| compound | symmetry | case | functional | remark | maximum zone-center phonon frequency (no LO-TO splitting) [cm⁻¹] | experimental value |
|---|---|---|---|---|---|---|
| NaCaLaBr₆ | P3, trigonal | - | PBEsol | without LO-TO splitting | 147 | - |
| alpha-Sn | Fd-3m | +0.5% biaxial strain in the (110) plane | PET-OMat-S (machine-learned potential) | without LO-TO splitting | 177 | Sn (alpha (diamond cubic), Fd-3m): highest zone-centre phonon 196.7 cm⁻¹ (film, 300 K, Raman mapping) |
| RuPdP | F4̄3m, cubic | - | HSE06 | without LO-TO splitting | 327 | - |
| EuMoCoP2 | I-4m2 | on the lattice of EuFeCoP2 | MACE-MPA-0 (machine-learned potential) | without LO-TO splitting | 417 | - |
| FeGa | Cmcm, orthorhombic | - | PET-OMat-S (machine-learned potential) | not the ground state; without LO-TO splitting | 273 | - |
| Na₂YBiTe₃Se | Pm, monoclinic | ε_biax = +2% in the (010) plane | r2SCAN | without LO-TO splitting | 182 | - |
| γ-Mg₂GeO₄ | - | +3% axial strain along [001] at fixed cross-section | BLYP | without LO-TO splitting | 674 | unstrained Mg2GeO4 (Fd-3m): highest zone-centre phonon 777 cm⁻¹ (powder, Raman) |
| MgPd2As | Fm-3m | - | WC | without LO-TO splitting | 266 | - |
| SrSiTeO₆ | P6̄c2, hexagonal | - | r2SCAN | without LO-TO splitting | 822 | - |
| SrAu₂O₄ | I4₁/a, tetragonal | - | r2SCAN | without LO-TO splitting | 624 | - |
| ordered In₀.₅Ga₀.₅Sb | Pmn2₁, orthorhombic | - | PBEsol | without LO-TO splitting | 209 | - |
| Cu₂AlBS₄ | I4̄, tetragonal | ε_biax = +0.8% in the (001) plane | PBEsol | without LO-TO splitting | 612 | - |